First-principles data

compound, symmetry, case, method, remark, formation energy [eV atom⁻¹], experimental value
YAl3P4, Cm, -, PBEsol, -, -0.59, -
Sn2Si6Ge3C5, Imm2, -, MACE-MPA-0 (machine-learned potential), -, 0.38, -
orthorhombic Li2CuO2, "Immm, no. 71", -, r2SCAN, doubtful: it includes the strain energy of another functional's geometry, -1.58, "formation enthalpy = -780.6 kJ/mol (powder, 298 K, HCl solution calorimetry at room temperature)"
TiW2, Fmmm, -, PBEsol, doubtful: it includes the strain energy of another functional's geometry, -0.02, -
monoclinic Bi4Sb2Te9, "Cm, no. 8", -, PBE+D3(BJ), -, -0.19, -
CuZnAl4, I422, -, PET-OMAD-S (machine-learned potential), -, -0.06, -
orthorhombic HfSiO4, "Cmmm, no. 65", -, BLYP, doubtful: it includes the strain energy of another functional's geometry, -2.98, "HfSiO4 (hafnon (zircon structure), I41/amd): formation enthalpy = -2050.6 kJ/mol (298 K, drop solution calorimetry)"
rhombohedral HfTi4N5, "R-3m, no. 166", -, WC, -, -2.18, -
tetragonal NdRh2Si2, "I4/mmm, no. 139", -, PBEsol, -, -1.14, -
HfZrS4, P2/m, "sheet, 1 layer", PET-OMat-S+D3(BJ) (machine-learned potential), -, -1.59, -
CoFe, Imma, -, SevenNet-l3i5 (machine-learned potential), -, -0.08, -
MnP-type WP, "Pnma, no. 62", -, PBE+rVV10L, doubtful: it includes the strain energy of another functional's geometry, -0.40, -
trigonal GeC4Si3, "P3m1, no. 156", -, PBE, -, 0.04, -
monoclinic Pt2SSe3, "P2/m, no. 10", -, LDA, doubtful: it includes the strain energy of another functional's geometry, -0.36, -
tetragonal ZrHfO4, "I-4m2, no. 119", -, PBEsol, doubtful: it includes the strain energy of another functional's geometry, -3.57, -
monoclinic W2MoS3Se3, "Cm, no. 8", "2D sheet, 1-layer-thick film", PBE+D3(BJ), -, -0.69, -
tetragonal Cs3TlSn2Cl12, "P-4m2, no. 115", -, r2SCAN, -, -1.66, -
orthorhombic In2NAs, "Pmn21, no. 31", -, PBE, -, 0.10, -
monoclinic Sb4SeTe5, "C2/m, no. 12", -, PET-MAD-S 1.6 (machine-learned potential), -, -0.18, -
Co3RuSi8, Pm-3m, -, MACE-MPA-0 (machine-learned potential), -, -0.43, -
tetragonal HfZrSi2O8, "I-4m2, no. 119", -, MS2, doubtful: it includes the strain energy of another functional's geometry, -3.16, -
AlB3N4, -, 2D sheet, r2SCAN, -, -1.05, -
monoclinic Sn2GeSSe5, "Cm, no. 8", "2D sheet, 1-layer-thick film", PBE+D3(BJ), -, -0.22, -
WC-type NbN, -, -, PBE, doubtful: it includes the strain energy of another functional's geometry, -1.23, NbN (phase not stated): formation enthalpy = -235.1 kJ/mol (298 K)